Relaxed structures from a DFT study of InGaZnO4 (R3m) with B on 6.25% of the In sites (7.7×10²⁰ cm⁻³); crystal with Ga and Zn in separate layers, periodic array of neutral dopants, at the undoped r2SCAN lattice

They can include metastable forms, forms that only their symmetry keeps from distorting, and reference structures, such as a clean host or a free molecule. Many lattices were held, and may come from another functional.

A doped cell (1 B, 16 Ga, 15 In, 64 O and 16 Zn atoms), relaxed in r2SCAN on the undoped crystal's lattice:
112
Lattice="-6.6213 3.8228 8.5883 6.6213 3.8228 8.5883 0 7.6456 -8.5883" pbc="T T T"
O 0.031 7.674 -6.142
O -1.484 6.591 -4.204
O 0.007 3.804 -4.113
O 1.675 6.694 -4.113
O -0.058 9.523 -4.069
O 3.311 9.551 -4.074
In -0.056 7.604 -3.086
B -3.311 7.646 -2.054
O 0 5.734 -1.967
O -2.084 8.354 -1.975
O 1.589 8.576 -1.985
Zn -1.648 2.879 -0.004
Zn -3.311 5.75 0.041
Zn 0.015 5.726 -0.002
Zn -4.953 8.594 0.041
Zn -1.669 8.594 0.041
Zn 1.649 8.589 -0.004
Zn 3.311 11.468 0.028
O 0.022 1.924 0.517
O -1.667 4.803 0.532
O -0.027 7.643 0.532
O 3.311 7.62 0.517
O -4.95 10.49 0.532
O -1.671 10.49 0.532
O 1.638 10.503 0.546
O 4.984 10.503 0.546
O 1.669 4.77 0.58
O -3.311 7.646 0.616
O -1.615 2.88 2.446
O 1.664 8.56 2.446
O 4.957 8.56 2.446
O -0.031 11.497 2.446
Ga 0.004 1.914 2.509
Ga -1.65 4.779 2.529
O -3.311 5.726 2.514
O 0.006 5.731 2.488
Ga 0.002 7.641 2.529
Ga 3.311 7.641 2.509
O -4.973 8.606 2.514
O -1.648 8.606 2.514
Ga -4.963 10.517 2.529
Ga -1.658 10.517 2.529
Ga 1.651 10.511 2.526
Ga 4.97 10.511 2.526
O -3.311 11.475 2.488
O 3.311 11.468 2.456
O 1.649 2.864 2.569
Ga 1.656 4.778 2.553
O 3.311 5.741 2.569
Ga -3.311 7.646 2.561
O -3.311 2.109 4.384
O 1.484 10.414 4.384
O -4.979 4.794 4.475
O -1.642 4.794 4.475
O 1.65 4.782 4.515
O 4.972 4.782 4.515
O -3.311 7.646 4.484
O -0.007 7.626 4.475
O 3.311 7.713 4.519
O -1.675 10.516 4.475
O 0.058 13.346 4.519
In -1.719 2.839 5.503
In -3.311 5.727 5.537
In -4.972 8.605 5.537
In -1.649 8.605 5.537
In 1.648 8.67 5.503
In 4.974 8.67 5.503
In 0.056 11.427 5.503
In 1.636 2.856 5.574
In -0.004 5.737 5.574
In 3.311 5.756 5.574
In -3.311 11.464 5.574
O -3.311 3.823 6.622
O -0.055 3.778 6.604
O 3.311 3.823 6.627
O -4.956 6.696 6.605
O -1.666 6.696 6.605
O 1.666 6.76 6.604
O 4.955 6.76 6.604
O -3.311 9.545 6.605
O 0 9.557 6.622
O 3.311 10.052 6.614
O 2.084 12.177 6.614
O -1.589 12.399 6.604
Zn -6.607 3.823 8.584
Zn -3.311 3.84 8.586
Zn -0.014 3.823 8.584
Zn -4.951 6.698 8.567
Zn -1.67 6.698 8.567
Zn 1.648 6.702 8.584
Zn -3.311 9.54 8.567
Zn -0.015 9.548 8.586
Zn -1.649 12.412 8.584
O -0.022 5.747 9.106
O 3.311 5.755 9.134
O 1.667 8.626 9.12
O 0.027 11.466 9.12
O -3.311 5.751 9.168
O -1.669 8.593 9.168
O 1.615 6.703 11.035
Ga -3.311 5.735 11.141
Ga -0.004 5.736 11.097
Ga 3.311 5.739 11.114
Ga -1.656 8.601 11.141
Ga 1.65 8.601 11.117
O -0.006 9.554 11.076
Ga -0.002 11.464 11.117
O -1.649 6.687 11.157
In 1.719 6.662 14.091
In -1.636 6.679 14.162
In 0.004 9.559 14.162
O 0.055 7.601 15.192

A doped cell (1 B, 16 Ga, 15 In, 64 O and 16 Zn atoms), relaxed in r2SCAN on the undoped crystal's lattice:
112
Lattice="-6.6213 3.8228 8.5883 6.6213 3.8228 8.5883 0 7.6456 -8.5883" pbc="T T T"
O -0.065 7.607 -5.917
O 0.046 3.791 -4.106
O 1.706 6.666 -4.106
O -0.027 9.534 -4.063
O 3.285 9.562 -4.11
O -1.806 6.777 -3.83
In 0.105 7.632 -3.085
B -2.425 7.134 -2.601
O 0.027 5.718 -2.011
O -1.869 8.255 -1.991
O 1.664 8.59 -1.965
Zn -1.644 2.859 0.021
Zn 0.014 5.726 -0.019
Zn -3.304 5.798 0.02
Zn -1.708 8.564 0.02
Zn 1.668 8.596 0.021
Zn -3.329 11.46 -0.003
Zn -0.025 11.458 0.007
O -1.664 4.796 0.52
O -0.019 7.644 0.52
O -1.686 10.466 0.523
O 4.973 10.509 0.522
O 0.009 1.856 0.571
O 1.671 4.77 0.555
O -3.363 7.676 0.604
O 3.363 7.665 0.571
O -5.004 10.546 0.603
O 1.652 10.508 0.556
Ga 4.914 10.543 2.449
O -0.033 11.486 2.413
Ga -0.013 1.891 2.535
O -1.622 2.881 2.458
O 1.629 2.861 2.533
Ga -1.648 4.784 2.52
Ga 1.654 4.779 2.536
O -3.301 5.735 2.504
O 0.006 5.73 2.471
O 3.302 5.76 2.533
Ga -0.001 7.636 2.52
Ga 3.321 7.667 2.535
O -4.975 8.606 2.546
O -1.651 8.592 2.504
O 1.66 8.565 2.458
Ga -4.974 10.508 2.532
Ga -1.656 10.507 2.526
Ga 1.634 10.514 2.545
O -3.311 11.467 2.511
O 3.308 11.47 2.49
Ga -3.319 7.65 2.555
O 4.966 8.677 2.671
O -3.305 2.068 4.408
O 1.523 10.43 4.408
O -0.019 13.391 4.42
O -4.952 4.765 4.474
O -1.63 4.79 4.469
O 1.645 4.784 4.499
O 4.949 4.798 4.478
O -3.292 7.635 4.493
O 0.003 7.618 4.469
O 3.317 7.681 4.525
O -1.636 10.507 4.474
In -1.714 2.843 5.488
In -3.3 5.704 5.549
In 5.031 8.517 5.504
In -1.624 8.607 5.549
In 1.647 8.664 5.488
In -3.266 11.467 5.54
In 0.083 11.482 5.539
In 1.649 2.873 5.574
In -0.002 5.735 5.583
In 3.303 5.736 5.574
In -4.918 8.574 5.574
O -3.29 3.807 6.627
O -0.049 3.771 6.607
O 3.309 3.824 6.61
O -4.958 6.669 6.618
O -1.66 6.693 6.61
O 4.98 6.688 6.623
O 1.676 6.758 6.607
O 0.025 9.547 6.627
O -3.288 9.56 6.618
O 3.504 9.916 6.597
O -1.663 12.431 6.572
O 1.455 12.54 6.691
Zn -1.637 12.431 8.508
Zn 3.289 3.835 8.58
Zn -4.976 6.674 8.584
Zn -1.68 6.704 8.576
Zn 1.652 6.717 8.595
Zn -3.302 9.573 8.584
Zn -0.002 9.577 8.585
Zn 1.624 12.442 8.564
O -3.326 5.729 9.149
O -0.022 5.747 9.094
O 3.313 5.74 9.144
O -1.658 8.617 9.149
O 1.681 8.651 9.112
O -0.048 11.484 9.192
O 1.624 6.709 11.001
Ga -3.323 5.734 11.115
Ga -0.023 5.747 11.079
Ga 3.299 5.752 11.133
O -1.684 6.706 11.081
Ga -1.661 8.612 11.115
Ga 1.66 8.605 11.115
O 0.001 9.558 11.099
Ga 0 11.478 11.121
In 1.685 6.611 14.127
In -1.646 6.684 14.105
In 0.024 9.519 14.128
O -0.01 7.649 15.161
Zn 0.003 7.626 17.096
